Computed values

| Compound | Symmetry | Case | experiment | Functional | Remark | Result |
|---|---|---|---|---|---|---|
| ZrSnS2Te2 | Cm | neutral Sn-on-Te antisite (site 1 of 3), 24-atom cell | - | revPBE0 | - | calculated largest eigenvalue gap in the neighborhood of the Fermi level 1.398 eV; calculated electronic gap between occupied and empty levels 1.398 eV |
| CaF2 | Pnma | - | CaF2 (fluorite, Fm-3m): band gap = 12.2 eV (low temperature) | HSE06 | - | calculated largest eigenvalue gap in the neighborhood of the Fermi level 10.02 eV; calculated electronic gap between occupied and empty levels 10.02 eV |
| CuAlTe2 | I-42d | Ge substituting for Te, 6.25% Ge | undoped CuAlTe2 (I-42d): band gap = 2.06 eV | HSE06 | doubtful: this method may have relaxed the cell to another structure than the given one | calculated largest eigenvalue gap in the neighborhood of the Fermi level 1.095 eV; calculated electronic gap between occupied and empty levels 0.826 eV |
| rhombohedral TaBiBa2O6 | - | Ag substitutional on Bi (AgBi), site fraction 1/4 | TaBiBa2O6 (R-3): band gap = 3.2 eV (film, 40 nm, optical absorption) | r2SCAN+D3(BJ)-ATM | doubtful: the moment doesn't fit the electron count, so bands are partly filled on this k-mesh | calculated largest eigenvalue gap in the neighborhood of the Fermi level 2.699 eV; calculated electronic gap between occupied and empty levels 0.000 eV |
| RbIO2F2 | Pca21, #29 | neutral F-site vacancy (VF) (3-fold site), 24-atom supercell | - | HISS | - | calculated largest eigenvalue gap in the neighborhood of the Fermi level 2.321 eV; calculated electronic gap between occupied and empty levels 2.321 eV; net spin magnetization integrated over the cell 1 Bohr magnetons; maximum atom-resolved spin moment 0.143 Bohr magnetons |
| NbCsCl6 | R-3m, #166 | - | - | HSE06 | - | calculated largest eigenvalue gap in the neighborhood of the Fermi level 3.188 eV; calculated electronic gap between occupied and empty levels 3.188 eV |
| AuAsS4 | P-1, #2 | - | - | r2SCAN+rVV10 | - | calculated largest eigenvalue gap in the neighborhood of the Fermi level 1.171 eV; calculated electronic gap between occupied and empty levels 1.171 eV |
| scheelite-type MoBaO4 | - | Au substitutional on Mo (AuMo), site fraction 1/4 | undoped MoBaO4 (I41/a): band gap = 4.43 eV (Urbach fit of absorption edge) | r2SCAN | - | calculated largest eigenvalue gap in the neighborhood of the Fermi level 1.782 eV; calculated electronic gap between occupied and empty levels 0.268 eV |
| KPF6 | R-3, #148 | O substitutional on F (OF), doped with 4.17% oxygen | - | PBEsol | - | calculated largest eigenvalue gap in the neighborhood of the Fermi level 5.353 eV; calculated electronic gap between occupied and empty levels 0.681 eV |
| TaN | I41md, #109 | P substitutional on N (PN), site fraction 1/18 | undoped TaN (ε, hexagonal, P-62m): band gap = 0 eV (a metal, no gap) | LDA | doubtful: the k-points may have missed a band edge, or a crossing of bands | calculated largest eigenvalue gap in the neighborhood of the Fermi level 0.326 eV; calculated electronic gap between occupied and empty levels 0.326 eV |
| Rb2N3I | P4/mbm, #127 | Br substitutional on I (BrI), site fraction 1/8 | - | r2SCAN | - | calculated largest eigenvalue gap in the neighborhood of the Fermi level 4.643 eV; calculated electronic gap between occupied and empty levels 4.643 eV |
| Sb2S3 | - | atomically thin sheet | - | HSE03 | - | calculated largest eigenvalue gap in the neighborhood of the Fermi level 1.857 eV; calculated electronic gap between occupied and empty levels 1.857 eV |